Li2AlInW4O16 (C2) by PET-OMat-S (machine-learned potential) => mean atomic volume 11 Å³ per atom
GeSiO4 (C2221) by DFT-PBEsol => mean atomic volume 14 Å³ per atom
Ga2Se3 (gallium(III) selenide) (No. 167) by WC => mean atomic volume 22 Å³ per atom [experiment: Ga2Se3 (Cc): volume = 24.56 Å³/atom (diffraction)]
C54 titanium disilicide by DFT (LDA) => mean atomic volume 14 Å³ per atom [experiment: volume = 14.14 Å³/atom (diffraction)]
cubic perovskite lithium barium fluoride by DFT-PBE => mean atomic volume 13 Å³ per atom
Ni (nickel) by DFT-r2SCAN => mean atomic volume 11 Å³ per atom [experiment: volume = 10.94 Å³/atom (293 K, diffraction)]
WMoTa2O11 (No. 160) by DFT (LDA) => mean atomic volume 15 Å³ per atom
gray arsenic by SCAN => mean atomic volume 22 Å³ per atom [experiment: volume = 21.30 Å³/atom (4 K, diffraction)]
ScInAl2O6 (Cm) by DFT-PBEsol => mean atomic volume 12 Å³ per atom
MgCl2 (magnesium chloride) (No. 33) by DFT-PBEsol => mean atomic volume 29 Å³ per atom [experiment: MgCl2 (P-3m1): volume = 22.68 Å³/atom (diffraction)]
In3GaAs4 (No. 25) by PET-OMat-S+D3(BJ) (machine-learned potential) => mean atomic volume 27 Å³ per atom
AuAg (No. 123) by DFT-r2SCAN => mean atomic volume 17 Å³ per atom
MoC (molybdenum monocarbide) (No. 194) by DFT-PBEsol => mean atomic volume 10 Å³ per atom
Rh2S3 (R-3c) by DFT-PBE => mean atomic volume 17 Å³ per atom [experiment: Rh2S3 (Pbcn): volume = 15.54 Å³/atom (diffraction)]
CuK2As (No. 63) by PET-OMAD-S+D3(BJ) (machine-learned potential) => mean atomic volume 25 Å³ per atom
zinc-blende SiGe by GFN1-xTB (tight binding) => mean atomic volume 23 Å³ per atom
ZrSSe (No. 156) by r2SCAN+D3(BJ) => mean atomic volume 24 Å³ per atom
ZrGe2Si3N8 (No. 166) by DFT-PBEsol => mean atomic volume 10 Å³ per atom
Hg4TeSe3 (No. 215) by PET-OMat-S+D3(BJ) (machine-learned potential) => mean atomic volume 31 Å³ per atom
NaMgAs (P4/nmm) by MACE-MPA-0 (machine-learned potential) => mean atomic volume 23 Å³ per atom [experiment: volume = 23.26 Å³/atom (diffraction)]
AgCuNa6O4 (No. 148) by DFT-PBE => mean atomic volume 16 Å³ per atom
BaSrTi2O6 (BST50) (No. 8) by DFT-PBEsol => mean atomic volume 12 Å³ per atom
YTaO4 (Cmmm) by MACE-MPA-0 (machine-learned potential) => mean atomic volume 14 Å³ per atom [experiment: YTaO4 (P2/c): volume = 12.21 Å³/atom (diffraction)]
NaCl-type thorium mononitride by DFT (LDA) => mean atomic volume 17 Å³ per atom [experiment: volume = 17.01 Å³/atom (diffraction)]